crystal  space group  system  experiment  functional  remark  result
rocksalt indium arsenide  Fm-3m  -  InAs (F-43m): volume 27.79 Å³/atom (diffraction)  PBEsol  -  average volume per atom 22.6 A^3/atom
orthorhombic Ni2BC  Amm2  1 + 1 superlattice  -  PET-OMat-S (machine-learned potential)  -  ΔHf 0.18 eV per atom
PbAt2  -  sheet, two layers, turned 180°, At over At  -  HSE06  -  calculated band gap 2.48 eV
monoclinic BaCaSTe  P2_1/m  -  -  GLLB-SC  doubtful  CBM effective mass 0.42 mₑ